PBE+D3 gives hexagonal Li₃P (space group P6₃/mmc) (biaxial ε∥ = +1%, (112̄0) plane) a hole mass (harmonic mean over directions) of 0.634 m_e, an energy relative to the unstrained cell of 0.965 meV/atom and a mean in-plane stress, positive in tension of 1.067 GPa. HSE predicts that BaPbF4 (space group P4/mmm) (remark: doubtful: it includes the strain energy of another functional's geometry) has an energy of mixing from PbF2 and BaF2 in the Fm-3m structure of 8.040 meV/atom. GGA-PBEsol gives 2H-GeC (biaxial ε∥ = -1%, (0001) plane) a lattice constant a of 3.196 Å, a lattice constant c of 5.324 Å, a density of 5.968 g/cm³, a mean distance to the nearest neighbour of 1.965 Å, a shortest distance from C to its first shell of neighbours of 1.965 Å and a longest distance from C to its first shell of neighbours of 1.987 Å. PET-MAD-S 1.6+D3(BJ) (machine-learned potential) predicts that rhombohedral KNbO3 (space group R3m) has a mean lattice thermal conductivity at 300 K of 8.860 W/(m K), a lattice thermal conductivity across the c axis at 300 K of 8.831 W/(m K), a lattice thermal conductivity along the c axis at 300 K of 8.919 W/(m K) and a mean lattice thermal conductivity at 300 K with a single isotope of each element of 8.921 W/(m K). In the lab, KNbO3 (orthorhombic, Amm2) shows a thermal conductivity of 4 W/(m K). GGA-PBEsol predicts that dolomite-type MgCdC₂O₆ has a volume of 10.3 Å³/atom. Experimentally, MgCdC2O6 (R-3) has a volume of 10.30 Å³/atom (diffraction). PW91 predicts that zinc-blende GaP (space group F4̄3m) has an electron effective mass of 0.32 m_e. In the lab, it shows an electron mass of 0.25 m_e (n-type, cyclotron mass, B along [100], pulsed-field cyclotron resonance). GGA-PBEsol gives Sc2GaN3 (space group I4/mmm) (-1.5% uniaxial strain along [001]) an elastic constant C13 of 146.8 GPa, an elastic constant C33 of 424.2 GPa, an elastic constant C44 of 156.8 GPa, an energy relative to the unstrained cell of 2.419 meV/atom, a uniaxial stress, positive in tension of -4.725 GPa and a Poisson's ratio (Hill average) of 0.223. GGA-PBEsol gives Lu (space group P63/mmc) (+3% biaxial strain in the (0001) plane, other dimensions held) a density of states within about 0.2 eV of the Fermi level of 1.665 states/eV per atom, a mean Fermi velocity of 3.062 10⁵ m/s, a Drude plasma energy (mean over directions) of 4.209 eV, a Drude plasma energy (in the basal plane) of 3.586 eV, a Drude plasma energy (along c) of 5.236 eV and a resistivity times mean free path, ρλ (mean over directions) of 9.894 10⁻¹⁶ Ω m². GGA-PBEsol predicts that cubic Ni₃CdN (space group Pm3̄m) (biaxial ε∥ = +2%, (001) plane) has a density of 8.969 g/cm³, a mean distance to the nearest neighbour of 2.059 Å, a shortest distance from N to its first shell of neighbours of 1.867 Å, a longest distance from N to its first shell of neighbours of 1.936 Å and a strain normal to the (001) plane of -1.669 %. GGA-PBEsol predicts that trigonal Ti₂TaC₂N (space group P3̄m1) has a density of 8.630 g/cm³, a mean distance to the nearest neighbour of 2.150 Å, a lattice constant a of 3.060 Å, a lattice constant c of 7.467 Å and a mean distance from the Ti site to its 6 nearest neighbours of 2.144 Å. GGA-PBEsol predicts that tetragonal BeZnS₂ (space group P4̄m2) has an electron effective mass of 0.41 m_e. r²SCAN gives fcc Al a volume of 15.9 Å³/atom. In experiments on it, the volume is 16.60 Å³/atom (diffraction).